## PdCo3Si4 in R3
GFN1-xTB (tight binding) results
average volume per atom: 12.3 Å³/atom

## W-Ta compound W3Ta in Pm-3n
DFT (PBEsol) results
average volume per atom: 16.5 Å³/atom

## Fe5SiAs in P4/mmm, -2% biaxial strain parallel to (001)
DFT (PBEsol) results
average volume per atom: 11.9 Å³/atom

## Hf2SiN in P6_3/mmc
HSE06 hybrid DFT results
average volume per atom: 14.7 Å³/atom

## Ir-Sn compound IrSn in Cmcm
PET-OMat-S (machine-learned potential) results
average volume per atom: 19.9 Å³/atom
experiment: IrSn (P63/mmc): volume 19.05 Å³/atom (diffraction)

## Heusler FeCo2Ga, under uniaxial strain of +0.75% in the [111] direction
SCAN+rVV10 results
average volume per atom: 11.2 Å³/atom
experiment: unstrained FeCo2Ga (Fm-3m): volume 11.80 Å³/atom (diffraction)

## Y2AuZn in P4/mmm
MACE-MPA-0 (machine-learned potential) results
average volume per atom: 23.3 Å³/atom

## BaPtWO6 (barium platinum tungsten oxide) in P312
r²SCAN0+SOC results
average volume per atom: 15.1 Å³/atom

## CaMgW2O8 (calcium magnesium tungsten oxide) in I-4
PET-OMat-S (machine-learned potential) results
average volume per atom: 12.5 Å³/atom

## Lu4Te5S in Pm
vdW-DF2 results
average volume per atom: 35.0 Å³/atom

## Ba2Sr4Se3Te3 in C2/m
PET-OMat-S (machine-learned potential) results
average volume per atom: 36.7 Å³/atom

## vanadium disulfide in R3m
rVV10 results
average volume per atom: 17.8 Å³/atom

## antiperovskite Ti3InN, -1% biaxial strain parallel to (001)
rVV10 results
average volume per atom: 15.0 Å³/atom

## AlNbO4 in Cmmm, -3% uniaxial strain along [100]
DFT (PBEsol) results
average volume per atom: 10.0 Å³/atom

## Rb2LaYTe4 (rubidium lanthanum yttrium telluride) in P2/m
DFT-LDA results
average volume per atom: 36.2 Å³/atom

## NbPt2 in P6/mmm, at 12 GPa
DFT (PBEsol) results
average volume per atom: 15.1 Å³/atom
experiment: NbPt2 (Immm) at ambient pressure: volume 15.60 Å³/atom (diffraction)